Calculated properties

Ni₅Mn₃ in #139
functional: GGA-PBEsol
remark: without LO-TO splitting
highest-frequency Γ mode without LO–TO splitting: 290 cm-1

Ga₃Se₂S in #156
functional: PET-OMat-S+D3(BJ) (machine-learned potential)
formation energy: -0.60 eV per atom

IrCo₄Ni in #156
functional: GGA-PBEsol
DOS near EF (about ±0.2 eV): 1.167 states/eV per atom
spin polarization near EF: -27.50 %
max. atomic spin moment ms: 1.681 Bohr magnetons
element-resolved orbital moment for the most magnetic element: 0.083 Bohr magnetons

Sc3As2Bi in P63/mmc
functional: GGA-PBEsol
DOS near EF (about ±0.4 eV): 0.364 states/eV per atom

LiLa2RuO6 in P21/c
functional: TASK
net magnetic moment μ: 0.30 μB/atom

SrZn₄Ge₃ in #123
functional: PBEsol+D3(BJ)
DOS near EF (about ±0.2 eV): 0.215 states/eV per atom

A15 V₃Sn, biaxial ε∥ = -1.5%, (111) plane
functional: r²SCAN
remark: doubtful: the average over energy may be far from the value at the Fermi level itself, and can even change the other way
DOS near EF (about ±0.2 eV): 1.351 states/eV per atom

HgCd3Se2Te2 in R3m, -3% biaxial strain in the (10-10) plane, other dimensions held
functional: HSE06
computed electronic band gap: 0.69 eV

CoPS in #14
functional: LAK
remark: doubtful: it includes the strain energy of another functional's geometry
formation energy: -0.46 eV per atom

LiNbRhAl in #216
functional: rSCAN
remark: doubtful: the gap is so narrow that the bands may be inverted
hole conductivity effective mass (directional harmonic mean): 0.257 m_e

CaPd₅AlGa in #63
functional: PET-OMAD-S (machine-learned potential)
average volume per atom: 15.4 Å³/atom

AgGa in #221
functional: HSE06
DOS near EF (about ±0.2 eV): 0.293 states/eV per atom
average Fermi velocity: 13.85 10⁵ m/s

RbGeBiI₆ in #149
functional: GGA-PBEsol
remark: without LO-TO splitting
highest-frequency Γ mode without LO–TO splitting: 150 cm-1

C₂H₁₂N₁₂O₄ in #15, under 3 GPa
functional: HSE06+D3
a: 19.96 Å
cell length b: 4.064 Å
c-axis lattice parameter: 14.55 Å
ρ_calc: 1.795 g/cm3
average distance from each atom to its closest neighbor: 1.130 Å
minimum distance from O to its nearest neighbors: 0.987 Å
experiment: C2H12N12O4 (C2/c): a = 20.62, b = 4.31, c = 15.051 Å (173 K, X-ray diffraction, on the paper's own axes)

β-Li₃TaO₄, uniaxial strain ε = -1% along [100]
functional: GGA-PBEsol
strain energy: 0.345 meV/atom
uniaxial stress (tension positive): -0.961 GPa

K₂TcFCl₅ in #107
functional: TASK
DOS near EF (about ±0.2 eV): 1.368 states/eV per atom

VW₃Se₅Te₃ in #156
functional: rVV10
net magnetic moment μ: 0.07 μB/atom

Fe₃CoPdIr in #156
functional: LDA
computed electronic band gap: 0.00 eV

Mg2La3Sn in Cmmm, +1.2% uniaxial strain along [010]
functional: r²SCAN
DOS near EF (about ±0.2 eV): 0.909 states/eV per atom
strain energy: 0.502 meV/atom
uniaxial stress (tension positive): 0.437 GPa

Cu₂B₂S₂TeSe in #5
functional: r²SCAN
formation energy: -0.20 eV per atom

SrCdS₂O₈ in #148, lattice fixed to that of SrMgS₂O₈
functional: r²SCAN
single-crystal elastic constant C33: 108.5 GPa
single-crystal elastic constant C44: 53.64 GPa
Poisson's ratio (Hill): 0.316
polycrystalline longitudinal elastic wave velocity vl: 5.677 km s⁻¹
polycrystalline transverse sound velocity: 2.943 km s⁻¹
elastic Debye temperature θD: 432.2 K

Hf₂WS₂Se₄ in #156, uniaxial strain ε = -2.4% along [11̄00]
functional: vdW-DF
computed electronic band gap: 0.00 eV

HfAl₂F₈ in #12
functional: TM
computed direct band gap: 2.860 eV

Ru₂MoCrN₄ in #187
functional: GGA-PBEsol
formation energy: -0.08 eV per atom